GaAlP2 [Cm], -2.25% uniaxial strain along [010] / PBE / unit-cell edge length a: 25.64 Å / unit cell dimension b: 3.809 Å / lattice parameter c: 6.784 Å / density: 3.196 g cm⁻³ / average nearest-neighbour interatomic distance: 2.367 Å / d_min(Al–first shell): 2.364 Å
orthorhombic Al₄AsP₂Sb [Pmm2, orthorhombic] / LDA / calculated E_g (direct): 0.687 eV
Al4TeSeS2 [P3m1] / optB86b-vdW / hole effective mass (harmonic mean over directions): 0.311 mₑ
orthorhombic Hf₃O₈Si [Immm, orthorhombic], +1.6% [010] uniaxial strain, lateral dimensions fixed / HSE06@PBE / calculated bandgap: 4.63 eV
C54 TiSi2 [Fddd], at 6 GPa / SevenNet-l3i5 (machine-learned potential) / V/N: 13.7 Å^3/atom [experiment: TiSi2 (Fddd) at ambient pressure: volume = 14.14 Å³/atom (diffraction)]
orthorhombic silicon(IV) oxide [Ima2, orthorhombic], +2% biaxial strain parallel to (001), zero out-of-plane strain / WC (remark: doubtful) / hole effective mass (harmonic mean over directions): 4.180 mₑ
TaNbN2 [P-6], -0.8% biaxial strain in the (0001) plane / PET-OMat-S (machine-learned potential) / V/N: 11.6 Å^3/atom
orthorhombic Co₂FeNi [Cmmm, orthorhombic], -1.5% equibiaxial strain in (001) / PBEsol / net spin moment: 1.65 μB/atom
Y2C2N4O [C2/c] / LDA / calculated bandgap: 3.35 eV
trigonal molybdenum sulfoselenide [P-3m1, trigonal] / PBE+D3(BJ) / unit-cell edge length a: 3.212 Å / lattice parameter c: 12.41 Å / density: 6.200 g cm⁻³ / average nearest-neighbour interatomic distance: 2.444 Å / d_min(Se–first shell): 2.523 Å / longest center-to-vertex distance in the Se coordination polyhedron: 2.523 Å
InGa2AlO6 [R3] / PBE / E_form: -2.01 eV atom⁻¹
cubic Br₄LiNa₃ [P-43m, cubic] / PBE / ν_H: 0.393 / longitudinal sound speed in the polycrystalline material: 2.827 km/s / S-wave velocity of the polycrystalline material: 1.188 km/s / Debye temperature derived from elastic moduli: 124.3 K
orthorhombic BaO₆SrZr₂ [Imm2, orthorhombic], -3% biaxial strain parallel to (010), zero out-of-plane strain / HSE06@PBE / calculated E_g (direct): 5.681 eV
MgCdTe2 [P-4m2] / PBEsol / V/N: 33.8 Å^3/atom
trigonal Ge₅Sn₃ [P3m1, trigonal], -1% equibiaxial strain in (0001) / PET-OMat-S (machine-learned potential) / E_strained − E_unstrained: 2.134 meV/atom / mean in-plane normal stress in the tension-positive convention: -1.196 GPa
trigonal Hf₂SSe₃ [P3m1, trigonal] / PBE+D3(BJ) / E_form: -1.42 eV atom⁻¹
rhombohedral Al₂CuNi [R3m, rhombohedral] / r²SCAN / DOS within ~0.2 eV of E_F: 0.440 states/eV per atom / average Fermi velocity: 5.384 10⁵ m/s
orthorhombic B₂Fe₃Ni [Fmm2, orthorhombic], -2% equibiaxial strain in (001) / PET-OMat-S (machine-learned potential) / E_strained − E_unstrained: 9.410 meV/atom / mean in-plane normal stress in the tension-positive convention: -8.572 GPa
tetragonal BaGaLaO₄ [I4mm, tetragonal], +3% uniaxial strain parallel to [001] / GW (G0W0@PBE) / calculated bandgap: 4.42 eV
triclinic GeO₆SiSn [P1, triclinic], +2.4% equibiaxial strain in (010) / PBEsol / E_strained − E_unstrained: 2.284 meV/atom / mean in-plane normal stress in the tension-positive convention: 1.251 GPa
α-GaHO₂ [Pnma, orthorhombic], +1.5% uniaxial strain parallel to [010] / PBEsol / unit-cell edge length a: 9.747 Å / unit cell dimension b: 3.020 Å / lattice parameter c: 4.463 Å / density: 5.193 g cm⁻³ / average nearest-neighbour interatomic distance: 1.389 Å / d_min(H–first shell): 1.041 Å [experiment: GaHO2 (Pnma): a = 9.779, b = 2.966, c = 4.516 Å (diffraction, on the paper's own axes); unstrained GaHO2 (orthorhombic, Pnma): density = 5.23 g/cm³ (298 K)]
trigonal As₂In₃Sb [P3m1, trigonal] / PBE / bulk modulus B_0: 44 GPa
monoclinic AlAs₆B₅ [Pm, monoclinic] / PET-OMAD-S (machine-learned potential) (remark: doubtful: it includes the strain energy of another functional's geometry) / E_form: 0.04 eV atom⁻¹
NbTiS4 [P-6m2] / r2SCAN+D3(BJ) / DOS within ~0.2 eV of E_F: 0.473 states/eV per atom
AlB3N4 [P-4m2], +1.5% biaxial strain in the (110) plane / GFN1-xTB (tight binding) / calculated E_g (direct): 1.956 eV
orthorhombic Br₃Cs₂I₃Pb₂ [Pmmm, orthorhombic] / PBE / conduction-band effective mass: 0.15 mₑ
Hf2Ti2CN3 [Cm], -0.8% biaxial strain in the (001) plane / PET-MAD-S 1.6 (machine-learned potential) / E_strained − E_unstrained: 2.167 meV/atom / mean in-plane normal stress in the tension-positive convention: -4.135 GPa
SnSi3C4 [Amm2], +0.8% uniaxial strain along [100] / PBE / hole effective mass (harmonic mean over directions): 0.457 mₑ
cubic cesium cadmium trichloride / HSE06 / calculated bandgap: 2.67 eV [experiment: CsCdCl3 (P63/mmc): optical gap = 4.75 eV (optical absorption)]
AlBN2 [P-4m2] / r2SCAN+D3(BJ) (remark: doubtful) / hole effective mass (harmonic mean over directions): 0.711 mₑ
monoclinic Li₃NiO₈V₃ [C2, monoclinic] / PBE+U / E_form: -2.28 eV atom⁻¹
Hg3Zn5S8 [Pm], +3% uniaxial strain along [010] / Stillinger-Weber (force field) / V/N: 21.9 Å^3/atom